With WC, we obtain for wurtzite AlSb a shear modulus (VRH average) of 28.76 GPa, a modulus of elasticity (Hill average) of 73.42 GPa, a single-crystal elastic constant C11 of 96.97 GPa, a single-crystal elastic constant C12 of 37.57 GPa and a single-crystal elastic constant C13 of 27.76 GPa. Experimentally, AlSb (F-43m) has a shear modulus of 31.9 GPa and a Young's modulus of 83 GPa (polycrystal, 298 K).

Calculations on tetragonal TiHfPb₂O₆ (#107) with PBE yield a harmonic mean of the directional hole effective masses of 0.521 m_e.

Calculations on Ti4V2CN (P-3m1) (on the lattice of Ti4Al2CN) with PBEsol yield an average distance from each atom to its closest neighbor of 2.276 angstrom and a ⟨d_NN⟩ (V site, 12-fold coordination) of 2.904 angstrom.

Calculations on rhombohedral BiTl (#166) with PBE yield a theoretical bandgap energy of 0.0 eV.

With LDA, we obtain for tetragonal Ge₂ZrSiO₆ (#123) a harmonic mean of the directional hole effective masses of 1.492 m_e.

Calculations on Fe4Ni (R-3m) (at 6 GPa) with PBE (remark: doubtful) yield a DOS near E_F (about ±0.2 eV) of 1.460 states/eV per atom, a spin polarization near E_F of 2.57 % and a largest atomic spin magnetic moment of 1.933 μB.

With BLYP, we obtain for hexagonal Ni₂PAs (#187) (biaxially strained by +1% in the (0001) plane) a DOS near E_F (about ±0.2 eV) of 0.617 states/eV per atom, an elastic strain energy of 1.541 meV atom⁻¹ and an average in-plane stress (tensile positive) of 1.741 GPa.

With r2SCAN, we obtain for monoclinic PdPt₃Ge₂Si₂ (#6) a min. Pt–1NN distance of 2.395 angstrom and a maximum distance from Pt to its first-shell neighbors of 3.110 angstrom.

With PBE, we obtain for Pb2ZrTiO6 (P4/mmm) a harmonic mean of the directional hole effective masses of 0.445 m_e.

With SCAN, we obtain for tetragonal ZnAuNiPd (#93) a DOS near E_F (about ±0.4 eV) of 0.626 states/eV per atom.

Calculations on 4H-ZnS (biaxially strained by +1.6% in the (101̄0) plane) with PBE+D4 yield an electron effective mass of 0.18 m_e. In the lab, unstrained ZnS (phase not stated) shows an electron mass of 0.27 m_e (300 K, zincblende and wurtzite not distinguished).

Calculations on a sheet of Bi2Se3 with HSE06@PBE yield a theoretical minimum direct band gap of 1.745 eV.

With PBE0@PBE, we obtain for γ-P3N5 (Imm2) (+2.4% biaxial strain in the (001) plane) a theoretical bandgap energy of 4.8 eV. In the lab, P3N5 (amorphous) shows an optical gap of 5.1 eV (film, approximate value).

Calculations on monoclinic WNbSi₄ (#12) with rev-vdW-DF2 (remark: doubtful: it includes the strain energy of another functional's geometry) yield an E_f of -0.3 eV atom⁻¹.

With PBEsol, we obtain for tetragonal Zr₂LaNaO₆ (#123) a single-crystal elastic constant C33 of 340.0 GPa, a single-crystal elastic constant C44 of 55.69 GPa, a Hill-averaged Poisson ratio of 0.300, a longitudinal sound velocity v_l (polycrystalline) of 7.132 km s⁻¹, a transverse acoustic velocity v_T in polycrystalline form of 3.813 km s⁻¹ and a Debye temperature (elastic) of 529.4 K.

With PBE, we obtain for GaAlSb2 (P-4m2) (+2% uniaxial strain along [110]) a softest optical mode frequency at q = 0 (negative if unstable) of 59.12 cm-1.